Calculated properties

DFT-PBEsol gives Cs2USe4 in I4/mmm, No. 139 a bulk modulus of 26 GPa.
DFT-PBEsol predicts that SrPbTe2 in P4/mmm has a bulk modulus of 40 GPa.
r2SCAN+D3(BJ) gives hexachlorobenzene (C6Cl6) a bulk modulus of 11 GPa. As measured, it has a bulk modulus of 8.4 GPa (experimental value quoted from Vaidya and Kennedy 1971).
DFT-HSE06 predicts that Cd2SeO in P-4m2, No. 115 has a bulk modulus of 70 GPa.
MACE-MPA-0 (machine-learned potential) gives PdAu3Ga6 in P3m1, No. 156 a bulk modulus of 69 GPa.
DFT-PBEsol gives Rb2NaZnF6 in Fm-3m, No. 225 a bulk modulus of 43 GPa.
DFT-PBEsol gives Ba2RuZnO6 in I4/mmm, No. 139 (constrained to the Sr2RuZnO6 lattice) a bulk modulus of 191 GPa.
DFT-r2SCAN gives Os2B3 in P63/mmc, No. 194 a bulk modulus of 354 GPa. Experimentally, Os2B3 (P63/mmc) has a bulk modulus of 396 GPa (equation of state).